PBEsol run on Ge₂Si in No. 74, +2.25% shear, axes [001] and [100] (remark: doubtful: the gap is so narrow that the bands may be inverted) finished: conduction-band effective mass = 0.18 m₀
r²SCAN+D3(BJ) run on γ-GaSe, (0001) in-plane biaxial strain of +1.2% finished: strain perpendicular to the (0001) plane = -0.811 %
PBE run on GaAl₂PAs₂ in No. 44, at the lattice parameters of InAl₂PAs₂ (remark: without LO-TO splitting) finished: highest phonon wavenumber at q = 0 (without LO–TO splitting) = 375 cm-1
MACE-MPA-0 (machine-learned potential) run on MnNbP₂ in No. 164, at a pressure of 1.5 GPa finished: mean atomic volume = 14.1 Å³/atom
PBE+U run on Rb2MnFeF8 in P21/c finished: formation energy from the elements = -2.90 eV/atom
PBEsol run on Ni₂GeSi in No. 11, (001) in-plane biaxial strain of -1% finished: lattice constant a = 5.186 Å, cell length b = 3.339 Å, c lattice constant = 11.39 Å, volumetric mass density = 7.343 g/cm³, ⟨d_NN⟩ = 2.286 Å, minimum first-shell distance around Ni = 2.258 Å
PBEsol run on Sn₃Ge₃N₈ in No. 44 finished: mean atomic volume = 11.6 Å³/atom
HSE06@PBE run on SiGe in Imm2, -1.5% biaxial strain in the (100) plane finished: calculated band gap = 0.86 eV; vs experiment: Si0.5Ge0.5 (alloy, amorphous): optical gap 1.45 eV (film, hydrogenated a-Si,Ge:H, about 50 at.% Ge, glow discharge, Tauc plot)
PET-MAD-S 1.6 (machine-learned potential) run on Li₂TlAl in No. 225 finished: B_0 = 36 GPa
TPSS run on Ge₅Si₂C in No. 156, uniaxial [112̄0] strain of +3% finished: electronic density of states near the Fermi level (within about 0.2 eV) = 0.074 states/eV per atom
PBEsol run on Al₃P₂As in No. 25, +3.6% shear, axes [001] and [100] finished: reciprocal of the direction-averaged inverse hole effective mass = 0.300 m₀
LDA run on beta-MgCl₂ in No. 164 finished: B_0 = 27 GPa
PBE0@PBE run on CaF2 in Pnma finished: calculated direct band gap = 10.78 eV; vs experiment: CaF2 (Fm-3m): smallest direct gap 12.1 eV (far-UV reflectance)
SevenNet-l3i5 (machine-learned potential) run on RuIrGeSi in No. 99, (001) plane strained biaxially by +1%, remaining dimensions unchanged (remark: without LO-TO splitting) finished: highest phonon wavenumber at q = 0 (without LO–TO splitting) = 324 cm-1
r²SCAN run on AlIn₃N₄ in No. 221 finished: B_0 = 201 GPa
PBE run on ZrSnTe4, sheet finished: WF = 5.05 eV
EAM (force field) run on hcp Ag in No. 194, starting from hexagonal close packing finished: mean atomic volume = 17.2 Å³/atom; vs experiment: volume 17.81 Å³/atom (diffraction)
PBEsol run on ZrMnAu in No. 12, (010) in-plane biaxial strain of -1% finished: lattice constant a = 10.81 Å, cell length b = 3.081 Å, c lattice constant = 6.561 Å, volumetric mass density = 11.11 g/cm³, ⟨d_NN⟩ = 2.703 Å, minimum first-shell distance around Au = 2.686 Å
LDA run on 2H-WS2 in P63/mmc finished: mean atomic volume = 16.9 Å³/atom; vs experiment: volume 17.68 Å³/atom (diffraction)
PBEsol run on TiHfGe₂Si₂ in No. 5 finished: formation energy from the elements = -0.55 eV/atom
LDA (VWN) run on SiC in No. 156 finished: calculated band gap = 0.00 eV; vs experiment: SiC (6H, P63mc): band gap 3.03 eV (300 K)
PBEsol run on γ'-MoC in No. 194 finished: electronic density of states near the Fermi level (within about 0.2 eV) = 0.336 states/eV per atom
HSE06 run on Ga₂AlInAsP₃ in No. 8 finished: calculated direct band gap = 2.268 eV
PBEsol run on HfTa₂W₂Cr in No. 12, at the lattice parameters of TiTa₂W₂Cr finished: electronic density of states near the Fermi level (within about 0.2 eV) = 0.454 states/eV per atom
EAM (force field) run on FePt₂Pd in No. 123 finished: mean atomic volume = 13.9 Å³/atom
LDA run on 1T-TiSe₂, (0001) plane strained biaxially by +1.6%, remaining dimensions unchanged finished: electronic density of states near the Fermi level (within about 0.2 eV) = 0.315 states/eV per atom, average Fermi velocity = 3.595 10⁵ m/s, strain-induced change in total energy = 5.001 meV/atom, mean in-plane normal stress in the tension-positive convention = 2.398 GPa
PBE run on CuInSe₂ in No. 25 finished: volumetric mass density = 5.490 g/cm³, ⟨d_NN⟩ = 2.501 Å; vs experiment: CuInSe2 (chalcopyrite, I-42d): density 5.77 g/cm³
SevenNet-l3i5 (machine-learned potential) run on Hf₂TiMoSi₄ in No. 6, (001) in-plane biaxial strain of +1% finished: mean atomic volume = 15.9 Å³/atom
PBE run on Ga₅Sc₃N₈ in No. 156 finished: formation energy from the elements = -0.83 eV/atom
LDA (VWN) run on beta-SrSi₂ finished: calculated band gap = 0.00 eV; vs experiment: SrSi2 (P4132): band gap 0.04 eV (infrared optical conductivity)
r²SCAN run on NaTl-type LiZn in Fd-3m finished: electronic density of states near the Fermi level (within about 0.2 eV) = 0.292 states/eV per atom, average Fermi velocity = 10.65 10⁵ m/s
revPBE+D3(BJ) run on PbCdI4 in P3m1, +3.6% biaxial strain in the (0001) plane finished: calculated direct band gap = 2.056 eV